Computed values

Task: estimate the r2SCAN meta-GGA result for Zr2Al4C5 [R-3m].
Answer: width of the hyperbolic range of photon energy 0.00 eV, chroma C* 21, lightness L* 66, redness a* 9, yellowness b* 19 and least plasma energy over polarisations 1.10 eV

Q: What does r2SCAN+rVV10 give for CsPO2Se [P-1, triclinic]?
A: The energy of formation is -1.85 eV per atom.

Q: What does r2SCAN meta-GGA give for SrCu2S2 [P-3m1, trigonal]?
A: The volume is 18.5 Å³ per atom.

Task: estimate the HSE06+D3 result for LuSBr [Pmmn].
Answer: volume 26.9 Å³ per atom

Task: estimate the r2SCAN meta-GGA result for Tl2CuScBr6 [Fm-3m, cubic].
Answer: energy of formation -1.21 eV per atom

Task: estimate the r2SCAN+rVV10 result for BaGa2Te4 [Cccm].
Answer: net moment 0.00 μB per atom

Task: estimate the a learned potential, on a structure that the potential relaxed and DFT didn't result for B2O3 [C2].
Answer: volume by a learned potential, on a structure that it relaxed and DFT didn't 11.21 Å³ per atom, formation energy by a learned potential, on a structure that it relaxed and DFT didn't -2.658 eV per atom and energy above rivals by a learned potential, on a structure that it relaxed and DFT didn't 28 meV per atom
In experiments on B2O3 (P3121), the volume is 9.05 Å³/atom (diffraction). In experiments on B2O3 (phase not stated), the formation enthalpy is -1273 kJ/mol (298 K).

Task: estimate the DD-r2SCANH with spin-orbit coupling result for Cs2SnF6 [P-3m1, trigonal].
Answer: excess of the least direct gap over the band gap by DD-r2SCANH 0.00 eV

Q: What does r2SCAN meta-GGA give for AgP6I [P-1]?
A: The mean electron mass is 0.39 electron masses.

Q: What does r2SCAN+rVV10 give for Nb3Ga2 [P4/mbm]?
A: The net moment is 0.00 μB per atom.

Q: What does r2SCAN+rVV10 give for PbSb2Te4 [P-3m1, trigonal]?
A: The density is 6.43 g/cm³, the energy above competing phases is 28 meV/atom and the cohesive energy is 2.88 eV/atom.

Q: What does r2SCAN meta-GGA give for SeS2 [R-3m, rhombohedral]?
A: The electronic permittivity by r2SCAN is 18.14.

Q: What does r2SCAN, for the best-conducting or the mean polarisation give for Li2Mg2In [R-3m, rhombohedral] (wavelength: 300, thickness: 10)?
A: The energy of the lowest plasmon for the best-conducting or the mean polarisation is 11.15 eV.

Task: estimate the r2SCAN meta-GGA result for Ti3Pd5 [P4/mmm, tetragonal].
Answer: net moment 0.00 μB per atom

Task: estimate the r2SCAN+U result for CsLiMoO4 [P3, trigonal].
Answer: volume 19.8 Å³ per atom

Task: estimate the r2SCAN+rVV10 result for CuGaGeTe4 [I-4, tetragonal].
Answer: computed Kane energy of the transition across the least direct gap 2.57 eV